{"formula": "NbWSi4", "sg": "Amm2", "case": "-1.2% biaxial strain in the (010) plane", "xc": "DFT-PBE", "volume [Å³/atom]": 14}
{"formula": "CdMg2ZnS3Se", "sg": "Cm", "case": "-1.2% biaxial strain in the (001) plane", "xc": "DFT (LDA)", "volume [Å³/atom]": 23}
{"formula": "AlAg", "sg": "R-3m", "xc": "PBE+rVV10L", "volume [Å³/atom]": 17}
{"formula": "B2 MgAu", "sg": "Pm-3m", "case": "at 8 GPa", "xc": "EAM (force field)", "volume [Å³/atom]": 18, "experimental value": "MgAu (Pm-3m) at ambient pressure: volume 17.31 Å³/atom (diffraction)"}
{"formula": "Y2Sc3N5", "sg": "C2/m", "case": "+3% biaxial strain in the (100) plane", "xc": "PET-MAD-S 1.6+D3(BJ) (machine-learned potential)", "volume [Å³/atom]": 13}
{"formula": "MnVGaSn2", "sg": "Cmce", "xc": "DFT-PBE", "volume [Å³/atom]": 18}
{"formula": "Pb3HfTi2O9", "sg": "Cmmm", "xc": "DFT-PBE", "volume [Å³/atom]": 13}
{"formula": "GaBP2", "sg": "P-4m2", "xc": "DFT-PBEsol", "volume [Å³/atom]": 15}
{"formula": "CsCl-type MgLa", "case": "-3% biaxial strain in the (001) plane", "xc": "PET-OMAD-S (machine-learned potential)", "volume [Å³/atom]": 30, "experimental value": "unstrained MgLa (Pm-3m): volume 31.05 Å³/atom (diffraction)"}
{"formula": "InGa2N3", "sg": "Cmc21", "xc": "DFT-PBEsol", "volume [Å³/atom]": 13}
{"formula": "Pd6Ge2Si", "sg": "P-6", "xc": "PET-OMat-S (machine-learned potential)", "volume [Å³/atom]": 15}
{"formula": "Hf2Sn2S7Se", "sg": "Cm", "case": "+3% uniaxial strain along [001]", "xc": "DFT (r2SCAN)", "volume [Å³/atom]": 24}
{"formula": "TiSn3S4Se4", "sg": "C2/m", "case": "+2% biaxial strain in the (010) plane", "xc": "DFT (LDA)", "volume [Å³/atom]": 24}
{"formula": "L12 TiPd3", "xc": "r2SCAN+SOC", "volume [Å³/atom]": 15, "experimental value": "volume 13.94 Å³/atom (diffraction)"}
{"formula": "La2Ni5Ga5", "sg": "Amm2", "xc": "DFT-PBE", "volume [Å³/atom]": 17}
{"formula": "alpha-nickel(II) sulfide", "sg": "P63/mmc", "case": "+1.2% biaxial strain in the (0001) plane", "xc": "DFT-PBE", "volume [Å³/atom]": 14, "experimental value": "unstrained NiS (P63/mmc): volume 13.71 Å³/atom (300 K, diffraction)"}